First-principles data

Within r²SCAN, ZrTl2Ga (space group I4/mmm) is found to have a density of states within about 0.2 eV of the Fermi energy of 0.301 states/eV per atom and a ⟨v_F⟩ of 7.705 10⁵ m/s.
Within MS0, RuAl5 (space group P-3m1) is found to have a V/N of 15.6 Å^3/atom.
Within r²SCAN, LaSc3O6 (space group R-3) is found to have a V/N of 14.0 Å^3/atom.
MgSe₃SiTeTl₂ (space group No. 8) was studied in r²SCAN, where its hole effective mass m_h* harmonically averaged over directions equals 0.591 m0 and its median ħω of optical transitions equals 4.585 eV.
H₄Pb (space group No. 15) (under an applied pressure of 1 GPa) was studied in optB88-vdW, where its V/N equals 13.9 Å^3/atom.
Within AM05, Al₅Ni₂Pt (space group No. 44) (remark: doubtful: it includes the strain energy of another functional's geometry) is found to have a ΔH_f of -0.50 eV/atom.
Hg₅S₄Te (space group No. 82) was studied in HSE06, where its calculated lowest direct bandgap equals 0.235 eV.
PtSSe₃Zr (space group No. 6) was studied in MACE-MPA-0+D3(BJ) (machine-learned potential), where its shear modulus (VRH average) equals 19.92 GPa, its Hill-averaged Young's modulus equals 51.96 GPa and its isotropic Poisson ratio (VRH) equals 0.304.
rhombohedral MoS₂ ([112̄0]–[0001] shear strain: +6.75%) was studied in GFN1-xTB (tight binding) (remark: doubtful: it relaxed to a cell whose proportions differ from the given one's by over 8%), where its hole effective mass m_h* harmonically averaged over directions equals 0.984 m0, its elastic strain energy equals 2.348 meV atom⁻¹ and its shear stress equals 0.640 GPa. Experiment gives unstrained MoS2 (2H, P63/mmc) a hole mass of 0.8 m_e (in the basal plane, 20 K, ARPES).
Within PBEsol, NiPt₂ (space group No. 71) (without spin polarization) is found to have a V/N of 13.6 Å^3/atom.
Within PBEsol, Cu₂InSn (space group No. 65) (remark: without LO-TO splitting) is found to have an ω_max(Γ) of 190 cm-1.
C7H8O (space group P21) was studied in HSE06+BSE, where its ground-state direct-exciton binding energy equals 1.944 eV, its energy of the first bright exciton equals 4.085 eV and its refractive index at λ = 589 nm from the Bethe–Salpeter equation equals 1.865.
Ga₂SSeTe (space group No. 9) ([010]–[001] shear strain: +1.5%) was studied in r²SCAN, where its mean nearest-neighbor separation equals 2.387 Å, its shortest Ga–X distance (X in the first shell) equals 2.296 Å and its longest Ga bond length in the first coordination shell equals 2.571 Å.
Within r²SCAN, Bi₂SSc₂Tl₂ (space group No. 139) is found to have a density of states within about 0.2 eV of the Fermi energy of 0.184 states/eV per atom.
Li₃MgRu₄Zn₄ (space group No. 8) was studied in r²SCAN+D3(BJ)-ATM+SOC, where its V/N equals 13.3 Å^3/atom.
Within PET-OMat-S (machine-learned potential), Ni₇Ti (space group No. 187) is found to have a V/N of 11.2 Å^3/atom.